DFT results

Within DFT-r2SCAN, Ti4CuAu3 in Pmmn, #59 is found to have a volume of 16 Å³ per atom.
Ni5Pt3 in Immm, #71 was studied in DFT-r2SCAN, where its volume equals 13 Å³ per atom.
Within r2SCAN+rVV10, CuCdAlTe3 in Cm, #8 is found to have a volume of 29 Å³ per atom.
Within r2SCAN+rVV10, Cs2Ta2Te3S3 in Cm, #8 is found to have a volume of 38 Å³ per atom.
calcium orthotellurate in P-31c, #163 was studied in DFT-r2SCAN, where its volume equals 14 Å³ per atom.
Within revTPSS, Mg3Pt3Au2B in P-62m, #189 is found to have a volume of 15 Å³ per atom.
Within DFT-r2SCAN, Ag5Ta4O12 in F-43m, #216 is found to have a volume of 14 Å³ per atom.
Within HSEsol, zinc metagermanate in C2/c, #15 is found to have a volume of 11 Å³ per atom.
Within r2SCAN+rVV10, ScCr6Te8 in P-3m1, #164 is found to have a volume of 25 Å³ per atom.
In4GaAs5 in I-4, #82 was studied in r2SCAN+rVV10, where its volume equals 27 Å³ per atom.
TaNbC2 in P63/mmc, #194 was studied in DFT-r2SCAN, where its volume equals 11 Å³ per atom.
In the lab, MoO3 (Pnma) shows a volume of 12.69 Å³/atom (diffraction). molybdenum trioxide in P212121, #19 was studied in r2SCAN+U, where its volume equals 17 Å³ per atom.